Calculated properties

Task: estimate the PBE+U result for Gd2Co12P7 (P-6, No. 174).
Answer: mean atomic volume 12.1 Å³/atom

Q: What does GGA-PBEsol give for zeta-phase Ta4C3?
A: The mean atomic volume is 12.1 Å³/atom.

Task: estimate the DFT-LDA result for hafnium(III) nitride (P-6m2, No. 187).
Answer: mean atomic volume 11.4 Å³/atom
Experimentally, HfN (Fm-3m) has a volume of 11.53 Å³/atom (diffraction).

Task: estimate the r2SCAN meta-GGA result for GeCuPF (P4/mmm).
Answer: mean atomic volume 14.6 Å³/atom

Q: What does DFT-LDA give for Y2RuMnO6 (Fm-3m)?
A: The mean atomic volume is 10.7 Å³/atom.

Q: What does DFT-LDA give for TaPbSe2 (P-6m2, No. 187) (uniaxial strain ∥ [11-20]: -3%)?
A: The mean atomic volume is 22.8 Å³/atom.
In the lab, unstrained TaPbSe2 (P-6m2) shows a volume of 23.96 Å³/atom (diffraction).

Q: What does r2SCAN meta-GGA give for B11 ZrAg (P4/nmm)?
A: The mean atomic volume is 20.0 Å³/atom.
When ZrAg (P4/nmm) is measured, the volume is 19.85 Å³/atom (diffraction).

Q: What does MACE-MPA-0 (machine-learned potential) give for CdZnSn2O6 (R3, No. 146) (uniaxial strain ∥ [0001]: +1.5%)?
A: The mean atomic volume is 12.8 Å³/atom.

Q: What does GGA-PBE give for TaVN2 (P3m1, No. 156)?
A: The mean atomic volume is 11.9 Å³/atom.

Q: What does CHGNet 0.3.0+D3(BJ) (machine-learned potential) give for HfZrMo2O8 (P2/m, No. 10)?
A: The mean atomic volume is 10.7 Å³/atom.

Task: estimate the GGA-PBEsol result for R8 elemental silicon ((0001) biaxial strain, ε = +1%).
Answer: mean atomic volume 18.3 Å³/atom
In experiments on unstrained Si (Fd-3m), the volume is 20.02 Å³/atom (298 K, diffraction).

Task: estimate the GGA-PBEsol result for In4Sb3Bi (Cm, No. 8).
Answer: mean atomic volume 35.4 Å³/atom

Q: What does GGA-PBEsol give for FeCo2Si (Fm-3m)?
A: The mean atomic volume is 10.8 Å³/atom.

Q: What does GGA-PBEsol give for Ti2TaVC4 (C2/m, No. 12) ((001) biaxial strain, ε = -4.5%)?
A: The mean atomic volume is 9.3 Å³/atom.

Task: estimate the PBEsol+D3 result for β-beryllium monoxide ((001) biaxial strain, ε = +1%).
Answer: mean atomic volume 7.2 Å³/atom
In the lab, unstrained BeO (P42/mnm) shows a volume of 6.97 Å³/atom (diffraction).

Task: estimate the GGA-PBE result for Ba2Pd7Hg3O14 (C2/m, No. 12) (uniaxial strain ∥ [001]: +1.2%).
Answer: mean atomic volume 14.6 Å³/atom
In the lab, unstrained Ba2Pd7Hg3O14 (C2/m) shows a volume of 13.79 Å³/atom (diffraction).

Task: estimate the PBE+U result for SrTlMnO4 (P2_12_12_1, No. 19).
Answer: mean atomic volume 16.3 Å³/atom

Q: What does GGA-PBE give for LiMgPtSn (F-43m)?
A: The mean atomic volume is 17.3 Å³/atom.
Experiment gives it a volume of 16.36 Å³/atom (diffraction).

Task: estimate the DFT-LDA result for Hf2ZrSSe5 (P3m1) (-0.8% biaxial strain in the (0001) plane).
Answer: mean atomic volume 22.7 Å³/atom

Q: What does rev-vdW-DF2 give for WRe3O12 (Pmm2, No. 25)?
A: The mean atomic volume is 12.5 Å³/atom.

Task: estimate the GGA-PBEsol result for ZnCd5Te6 (P31m) (-2% biaxial strain in the (0001) plane).
Answer: mean atomic volume 32.3 Å³/atom

Task: estimate the r2SCAN meta-GGA result for zinc blende cadmium monosulfide (F-43m, No. 216) (uniaxial strain ∥ [001]: +2%).
Answer: mean atomic volume 25.4 Å³/atom
Experimentally, unstrained CdS (F-43m) has a volume of 24.81 Å³/atom (diffraction).

Q: What does EAM (force field) give for Fe3PtNi4 (R-3m, No. 166) ((0001) biaxial strain, ε = +2.25%)?
A: The mean atomic volume is 11.6 Å³/atom.

Q: What does GGA-PBEsol give for WMoO6 (P4/mmm, No. 123)?
A: The mean atomic volume is 13.6 Å³/atom.

Task: estimate the MACE-MPA-0 (machine-learned potential) result for Mg2Zn3Te5 (Imm2, No. 44).
Answer: mean atomic volume 31.7 Å³/atom

Task: estimate the GGA-PBEsol result for YInAl2N4 (Pmmm, No. 47).
Answer: mean atomic volume 11.3 Å³/atom

Q: What does r2SCAN meta-GGA give for Ge2SnSiN4 (I-4, No. 82)?
A: The mean atomic volume is 14.0 Å³/atom.

Task: estimate the GGA-PBEsol result for B3N2Sb (P3m1, No. 156).
Answer: mean atomic volume 9.9 Å³/atom

Q: What does PBE+D3(BJ) give for ReVS2Se2 (P-6m2)?
A: The mean atomic volume is 18.2 Å³/atom.

Task: estimate the GGA-PBEsol result for Ta3VC4 (P2_1/m, No. 11) ((001) biaxial strain, ε = -1%).
Answer: mean atomic volume 10.3 Å³/atom

Task: estimate the r2SCAN meta-GGA result for MoGeSi (I4mm).
Answer: mean atomic volume 14.2 Å³/atom

Task: estimate the r2SCAN meta-GGA result for CoCu7In4 (P-3m1).
Answer: mean atomic volume 14.6 Å³/atom